formula & space group & system & method & volume [Å³/atom] & measured \\
\hline
YSc3In2N6 & P3m1 & +1.5% biaxial strain in the (10-10) plane & PBEsol & 12 & - \\
ZnAlGaSe4 & I-4 & - & PBEsol & 24 & - \\
CdZnSSe & R3m & - & LDA & 23 & - \\
BaCo2Sb2 & Fmmm & - & PBEsol & 22 & - \\
Sn3Pb3Si2 & P3m1 & (0001) in-plane biaxial strain of -0.5% & MS1 & 33 & - \\
Mg2ZnC3N6 & C2/m & - & PET-MAD-S 1.6 (machine-learned potential) & 11 & - \\
LaCuTe & P-6m2 & - & AM05+SOC & 24 & - \\
La2ScSn2 & Immm & - & r2SCAN+SOC & 31 & - \\
CoIn2SnBi & P3m1 & - & PBEsol & 24 & - \\
NaMgSb & P4/nmm & - & PBEsol & 27 & volume 27.57 Å³/atom (diffraction) \\
Sr2ZnAl6 & C2/m & - & HSE06 & 22 & - \\
Na2CaSnSTe3 & Cm & - & PBEsol & 36 & - \\